Calculated properties

| compound | symmetry | case | measured | method | remark | average volume per atom [Å^3/atom] |
|---|---|---|---|---|---|---|
| Cu4PbSrO6 | C2/m | uniaxial strain ∥ [100]: -3% | - | SevenNet-0 (machine-learned potential) | - | 13.7 |
| Pd2Pt2Ba2P3 | I-4m2 | - | - | PET-MAD-S 1.6 (machine-learned potential) | - | 20.3 |
| ordered ZnS0.5Se0.5 | P3m1 | - | - | SevenNet-l3i5 (machine-learned potential) | - | 22.0 |
| Ni5Ru3 | Cmmm | - | - | DFT-r2SCAN | - | 11.7 |
| hexachlorobenzene (C6Cl6) | - | biaxially strained by -0.5% in the (100) plane | - | r²SCAN+D3(BJ)-ATM | - | 18.4 |
| Ni2Co2IrSi10 | R3m | under 3 GPa | - | PET-MAD-S 1.6 (machine-learned potential) | - | 13.0 |
| Ga2Co2Se5 | P-3m1 | - | - | BEEF-vdW | - | 22.1 |
| Cu2Ta | Immm | - | - | DFT-PBEsol | - | 13.5 |
| SnAg2PbS4 | I222 | - | - | DFT-r2SCAN | - | 24.0 |
| TiHfSSe3 | Pm | - | - | r²SCAN+rVV10 | - | 23.0 |
| titanium | R-3m | - | Ti (P63/mmc): volume = 17.66 Å³/atom (diffraction) | PET-OMAD-S (machine-learned potential) | - | 16.7 |
| SrB2S4 | R-3 | +3% biaxial strain in the (0001) plane | unstrained SrB2S4 (R-3): volume = 21.93 Å³/atom (diffraction) | DFT-r2SCAN | - | 23.4 |
| Bi2Si3O9 | P63/m | biaxially strained by -0.75% in the (10-10) plane | - | DFT-PBEsol | - | 13.6 |
| In7Te10 | R32 | biaxially strained by -0.75% in the (0001) plane | unstrained In7Te10 (R32): volume = 35.52 Å³/atom (diffraction) | DFT-r2SCAN | - | 37.6 |
| Ta2Nb4As3Bi3 | Cm | - | - | DFT-r2SCAN | - | 20.2 |
| AuNaTe2 | C2/m | - | - | DFT-r2SCAN | - | 31.7 |
| In6CoMn5 | Immm | - | - | HSE12s | doubtful | 23.0 |
| HfZr3STe7 | P3m1 | at 6 GPa | - | r²SCAN+D3(BJ) | - | 25.8 |
| PdAg2O | Cmcm | - | - | DFT-r2SCAN | - | 14.8 |
| Ga2Rh3Ca | P6/mmm | - | - | DFT (LDA) | - | 16.4 |
| InZn2Sb2 | I4/mmm | - | - | DFT-HSE06 | - | 25.5 |
| Mo2V | P21/m | - | - | WC | - | 14.7 |
| fluorite-type lead dioxide | - | under 3 GPa | PbO2 (P42/mnm) at ambient pressure: volume = 13.87 Å³/atom (diffraction) | DFT-HSE06 | - | 12.0 |
| ZnSnSSe | P63mc | - | - | MACE-MPA-0 (machine-learned potential) | - | 28.7 |